Simulation summary

Within r²SCAN+rVV10, Ba₂HN (R-3m) is found to have a mean atomic volume of 23.5 A^3/atom. Experiment gives it a volume of 23.97 Å³/atom (293 K, diffraction). alpha-CrF₄ was studied in DFT (r2SCAN), where its mean atomic volume equals 12.8 A^3/atom. Measurements on CrF4 (C2/c) find a volume of 12.42 Å³/atom (diffraction). Within r²SCAN+rVV10, CoCsO₂ (Cmcm) is found to have a mean atomic volume of 21.5 A^3/atom. Within DFT (PBE), La4Rh3 (I-43d) is found to have a mean atomic volume of 26.2 A^3/atom. Experiment gives La4Rh3 (I-43d) a volume of 25.70 Å³/atom (diffraction). I₂Pb (C2) was studied in DFT (PBE), where its mean atomic volume equals 49.0 A^3/atom. In the lab, I2Pb (R-3m) shows a volume of 41.84 Å³/atom (diffraction). Tb2CF2 (P-3m1) was studied in DFT (r2SCAN), where its mean atomic volume equals 14.9 A^3/atom. ordered K₀.₅Na₀.₅CoO₂ (I-4) was studied in DFT (r2SCAN), where its mean atomic volume equals 13.7 A^3/atom. Within DFT (r2SCAN), Ag₆CdO₈ (Fm-3m) is found to have a mean atomic volume of 16.1 A^3/atom.